rVV10 predicts that orthorhombic LaGaO$_3$ [Pnma, no. 62] has a single-crystal elastic constant C33 of 276 GPa, a single-crystal elastic constant C44 of 86.6 GPa and a single-crystal elastic constant C66 of 93.3 GPa.
revTPSS gives scheelite-type ZrGeO$_4$ a single-crystal elastic constant C33 of 322 GPa, a single-crystal elastic constant C44 of 71.5 GPa and a single-crystal elastic constant C66 of 86.6 GPa.
r²SCANh predicts that β-GaS [P63/mmc] has a single-crystal elastic constant C33 of 15.9 GPa, a single-crystal elastic constant C44 of 4.8 GPa and a single-crystal elastic constant C66 of 45.0 GPa. In experiments on GaS (P63/mmc), the C33 is 36 GPa, the C44 is 13.3 GPa (β, neutron scattering) and the C66 is 44.3 GPa (Brillouin scattering by Polian et al.).
HSE06 gives calcite-type FeCO$_3$ a single-crystal elastic constant C33 of 140 GPa, a single-crystal elastic constant C44 of 35.8 GPa and a single-crystal elastic constant C66 of 49.5 GPa. In experiments on it, the C33 is 125 GPa (by Brillouin spectroscopy), the C44 is 41 GPa (by Brillouin spectroscopy) and the C66 is 59 GPa (give or take 3, by Brillouin spectroscopy).
AM05 predicts that Ni [Fm-3m] has a single-crystal elastic constant C33 of 320 GPa, a single-crystal elastic constant C44 of 154 GPa and a single-crystal elastic constant C66 of 154 GPa. In the lab, it shows a C44 of 124.7 GPa (cubic, single crystal, 298 K).
r²SCAN0 predicts that bismuthinite (Bi$_2$S$_3$) [Pnma, no. 62] has a single-crystal elastic constant C33 of 54.2 GPa, a single-crystal elastic constant C44 of 30.6 GPa and a single-crystal elastic constant C66 of 4.0 GPa.
r²SCAN+rVV10 predicts that Cs$_2$CuCl$_4$ [Pnma, no. 62] has a single-crystal elastic constant C33 of 30.5 GPa, a single-crystal elastic constant C44 of 2.8 GPa and a single-crystal elastic constant C66 of 4.8 GPa.
r²SCAN+D3 gives hauerite (MnS$_2$) (remark: D3 may have made this false) a single-crystal elastic constant C33 of 129 GPa, a single-crystal elastic constant C44 of 38.5 GPa and a single-crystal elastic constant C66 of 38.5 GPa.
HSE06 gives braunite Mn$_7$SiO$_{12}$ a single-crystal elastic constant C33 of 328 GPa, a single-crystal elastic constant C44 of 82.1 GPa and a single-crystal elastic constant C66 of 58.4 GPa.
HSEsol predicts that EuIrGe$_3$ [I4mm, no. 107] has a single-crystal elastic constant C33 of 189 GPa, a single-crystal elastic constant C44 of 49.0 GPa and a single-crystal elastic constant C66 of 51.8 GPa.
vdW-DF-cx predicts that NiSO$_4$·H$_2$O [C2/c, no. 15] has a single-crystal elastic constant C33 of 100 GPa, a single-crystal elastic constant C44 of 37.8 GPa and a single-crystal elastic constant C66 of 23.3 GPa.
r²SCAN0 gives rock-salt SrO [Fm$\bar{3}$m, no. 225] a single-crystal elastic constant C33 of 191 GPa, a single-crystal elastic constant C44 of 57.6 GPa and a single-crystal elastic constant C66 of 57.6 GPa. When SrO (Fm-3m) is measured, the C44 is 56 GPa (single crystal, single-crystal ultrasonics).
revPBE predicts that rock-salt HfN has a single-crystal elastic constant C33 of 547 GPa, a single-crystal elastic constant C44 of 112 GPa and a single-crystal elastic constant C66 of 112 GPa. In experiments on HfN (Fm-3m), the C44 is 150 GPa (295 K, neutron scattering).
HSEsol gives CaGeO$_3$ perovskite [Pnma, no. 62] a single-crystal elastic constant C33 of 370 GPa, a single-crystal elastic constant C44 of 140 GPa and a single-crystal elastic constant C66 of 156 GPa.
B3LYP predicts that Co$_3$Al$_2$Si$_3$O$_{12}$ [Ia$\bar{3}$d, no. 230] has a single-crystal elastic constant C33 of 275 GPa, a single-crystal elastic constant C44 of 77.8 GPa and a single-crystal elastic constant C66 of 77.8 GPa.
vdW-DF-cx predicts that NaClO3 [P213] has a single-crystal elastic constant C33 of 49.2 GPa, a single-crystal elastic constant C44 of 11.7 GPa and a single-crystal elastic constant C66 of 11.7 GPa. Experimentally, it has a C44 of 11.7 GPa (at 298 K, by ultrasonic pulse superposition, on a single crystal).
revPBE+D3 gives fluorite CdF$_2$ a single-crystal elastic constant C33 of 162 GPa, a single-crystal elastic constant C44 of 17.0 GPa and a single-crystal elastic constant C66 of 17.0 GPa. Experiment gives it a C44 of 21.7 GPa (fluorite, single crystal, 300 K, ultrasonic).
HSE06 predicts that half-Heusler NbFeSb has a single-crystal elastic constant C33 of 369 GPa, a single-crystal elastic constant C44 of 73.2 GPa and a single-crystal elastic constant C66 of 73.2 GPa.
AM05 predicts that fcc Ir [Fm$\bar{3}$m, no. 225] has a single-crystal elastic constant C33 of 658 GPa, a single-crystal elastic constant C44 of 292 GPa and a single-crystal elastic constant C66 of 292 GPa. In experiments on Ir (Fm-3m), the C44 is 256 GPa (single crystal, 300 K).
B3LYP predicts that Al2W3O12 [Pbcn] has a single-crystal elastic constant C33 of 150 GPa, a single-crystal elastic constant C44 of 51.4 GPa and a single-crystal elastic constant C66 of 39.8 GPa.
SCAN predicts that chalcopyrite CuInSe$_2$ [I$\bar{4}$2d, no. 122] has a single-crystal elastic constant C33 of 81.3 GPa, a single-crystal elastic constant C44 of 33.9 GPa and a single-crystal elastic constant C66 of 33.4 GPa.
vdW-DF3-opt2 gives helvine (Be$_3$Mn$_4$Si$_3$O$_{12}$S) a single-crystal elastic constant C33 of 159 GPa, a single-crystal elastic constant C44 of 51.1 GPa and a single-crystal elastic constant C66 of 51.1 GPa.
PBE gives α-Ca a single-crystal elastic constant C33 of 22.3 GPa, a single-crystal elastic constant C44 of 13.1 GPa and a single-crystal elastic constant C66 of 13.1 GPa. When it is measured, the C44 is 14 GPa (single crystal).
vdW-DF3-opt2 gives B1 RbF a single-crystal elastic constant C33 of 68.4 GPa, a single-crystal elastic constant C44 of 9.8 GPa and a single-crystal elastic constant C66 of 9.8 GPa. Experiment gives it a C44 of 9.6 GPa (rocksalt, low-temperature limit).